First-principles data

CsRbSc2O4 (P-6m2); HSE; calculated minimum direct band gap: 4.66 eV
zirconium diselenide (I41/amd), (101) surface; r²SCAN; ionisation energy: 5.95 eV [measured: ZrSe2 (P-3m1): ionisation energy 6.12 eV (single crystal, (001) face, photoemission)]
brizziite (sodium antimonate); G0W0 with spin-orbit coupling; calculated band gap Eg: 5.66 eV [measured: band gap 3.6 eV (ilmenite)]
Cs18 O17 Ti4 (P-1); r²SCAN; shear modulus of elasticity: 9 GPa; elastic modulus (E): 24 GPa